Simulation summary

HSE06@PBE run on α-magnesium hydride (P42/mnm, #136) finished: computed minimum direct band gap = 5.803 eV
HSE06@PBE run on cubic CsO4Cl finished: computed minimum direct band gap = 7.481 eV
HSE03 run on ordered Mg0.5Zn0.5Se (P3m1, #156) finished: computed minimum direct band gap = 2.577 eV
PBE0 run on zinc-blende BP (F-43m), +3% biaxial strain in the (001) plane finished: computed minimum direct band gap = 4.588 eV; vs experimental value: BP (F-43m): smallest direct gap = 4.25 eV (film, photo- and electroreflectance)
GW (G0W0@PBE) run on AlB2P2As (I-4m2, #119), uniaxial [001] strain of +1% finished: computed minimum direct band gap = 1.481 eV
HSE06@PBE run on ordered ZnS0.5Te0.5 (P3m1, #156) finished: computed minimum direct band gap = 1.071 eV
B3LYP run on In2GaAlAs4 (P-42m, #111) finished: computed minimum direct band gap = 1.417 eV
SCAN run on silicon dioxide (I41/amd, #141) finished: computed minimum direct band gap = 7.710 eV; vs experimental value: SiO2 (P42/mnm): optical gap = 8.75 eV (single crystal, 290 K, optical absorption threshold)
HSE06@PBE run on AlB2N2P (I-4m2, #119), biaxially strained by +2.4% in the (001) plane, cell otherwise fixed finished: computed minimum direct band gap = 2.239 eV
PBE+D3(BJ) run on H2CdO2 (P-3m1, #164), (0001) in-plane biaxial strain of +2% finished: computed minimum direct band gap = 2.061 eV
hybrid DFT (HSE06) run on PtS (P42/mmc), -0.75% uniaxial strain along [001] finished: computed minimum direct band gap = 1.855 eV; vs experimental value: unstrained PtS (P42/mmc): band gap = 1.4 eV (powder, diffuse reflectance)
hybrid DFT (HSE06) run on ScInGaN3 (P3m1, #156) finished: computed minimum direct band gap = 3.013 eV